First-principles data

| crystal | symmetry | observed | method | remark | result |
|---|---|---|---|---|---|
| orthorhombic DyAlO<sub>3</sub> | - | - | hybrid DFT (HSE06) | 4f levels left out | calculated least direct gap 7.46 eV |
| Cd(OH)F | Pnma, no. 62 | - | HSE06+D3 | - | calculated least direct gap 3.76 eV; calculated band gap with spin-orbit coupling 3.76 eV; density 5.20 g/cm³; energy above competing phases 36 meV/atom |
| Ba<sub>3</sub>GaSe<sub>5</sub> | P-1, no. 2 | - | r²SCAN+rVV10 | - | calculated least direct gap 1.87 eV |
| AgCuGaBS<sub>4</sub> | I-4, no. 82 | - | hybrid DFT (HSE06) | - | calculated least direct gap 2.90 eV |
| ordered Mg<sub>0.5</sub>Zn<sub>0.5</sub>Te<sub>0.5</sub>Se<sub>0.5</sub> | R3m, no. 160 | - | hybrid DFT (HSE06) | - | calculated least direct gap 2.14 eV; calculated band gap with spin-orbit coupling 1.84 eV; density 4.43 g/cm³; energy above competing phases 8 meV/atom |
| Sc<sub>4</sub>C<sub>3</sub> | R-3m, no. 166 | - | hybrid DFT (HSE06) | - | calculated least direct gap 0.69 eV |
| LuScO<sub>3</sub> | P6<sub>3</sub>cm, no. 185 | - | r²SCAN0 | - | calculated least direct gap 5.80 eV; density 6.94 g/cm³; energy above competing phases 46 meV/atom |
| ZrS<sub>2</sub> | Pnnm, no. 58 | ZrS2 (C6 (CdI2 type), P-3m1): density 3.87 g/cm³ (298 K); ZrS2 (P-3m1): band gap 1.7 eV | HSEsol | - | calculated least direct gap 1.14 eV; calculated band gap with spin-orbit coupling 1.13 eV; density 3.92 g/cm³; energy above competing phases 113 meV/atom |
| Li<sub>2</sub>BaBi<sub>4</sub>O<sub>12</sub> | C2/m, no. 12 | - | hybrid DFT (HSE06) | - | calculated least direct gap 2.81 eV; calculated band gap with spin-orbit coupling 2.70 eV |
| BaNbSbO<sub>6</sub> | P312, no. 149 | - | hybrid DFT (HSE06) | - | calculated least direct gap 4.12 eV; calculated band gap with spin-orbit coupling 4.11 eV |
| Ru(N<sub>2</sub>)<sub>2</sub>(CN)<sub>2</sub> | Fmm2, no. 42 | - | hybrid DFT (HSE06) | - | calculated least direct gap 3.41 eV; calculated band gap with spin-orbit coupling 3.40 eV |
| CaHgO<sub>2</sub> | P6<sub>3</sub>/mmc, no. 194 | - | hybrid DFT (HSE06) | - | calculated least direct gap 3.96 eV |
| Cu<sub>2</sub>GeTeSe<sub>2</sub> | Cc, no. 9 | - | hybrid DFT (HSE06) | - | calculated least direct gap 0.73 eV; calculated band gap with spin-orbit coupling 0.62 eV |
| P<sub>2</sub>O<sub>3</sub> | P2<sub>1</sub>, no. 4 | - | hybrid DFT (HSE06) | - | calculated least direct gap 3.63 eV |
| 2H-CuScO2 | P63/mmc | CuScO2 (3-layer polytype, R-3m): optical gap 3.88 eV (powder, UV-vis absorption spectra) | hybrid DFT (HSE06) | - | calculated least direct gap 3.77 eV; density 4.56 g/cm³; energy above competing phases -14 meV/atom |
| Li<sub>3</sub>LaN<sub>2</sub> | Ia-3, no. 206 | - | PBE0 | - | calculated least direct gap 3.52 eV; density 3.96 g/cm³; energy above competing phases 0 meV/atom |
| ordered CdTe<sub>0.75</sub>S<sub>0.25</sub> | Pmm2, no. 25 | - | hybrid DFT (HSE06) | - | calculated least direct gap 1.35 eV; calculated band gap with spin-orbit coupling 1.14 eV |
| Ge5NbOF15 | P1 | - | hybrid DFT (HSE06) | - | calculated least direct gap 4.69 eV; calculated band gap with spin-orbit coupling 4.65 eV |
| stannite Cu<sub>2</sub>ZnSiTe<sub>4</sub> | I-42m, no. 121 | band gap 1.47 eV (stannite, 300 K, direct), band gap 1.47 eV (tetragonal) | hybrid DFT (HSE06) | - | calculated least direct gap 1.11 eV; calculated band gap with spin-orbit coupling 0.80 eV |
| BeS | Pnma, no. 62 | - | hybrid DFT (HSE06) | - | calculated least direct gap 4.94 eV |
| CaLaTaO4F2 | P-1 | - | HSEsol | - | calculated least direct gap 6.15 eV; density 6.31 g/cm³; energy above competing phases 39 meV/atom |
| Hf5TiO12 | P1 | - | hybrid DFT (HSE06) | - | calculated least direct gap 5.42 eV |
| HfGe2MoTe3O2F16 | P1 | - | hybrid DFT (HSE06) | - | calculated least direct gap 2.85 eV |
| Rb<sub>4</sub>PbSnGe<sub>2</sub> | I-4, no. 82 | - | hybrid DFT (HSE06) | - | calculated least direct gap 1.41 eV; calculated band gap with spin-orbit coupling 1.20 eV |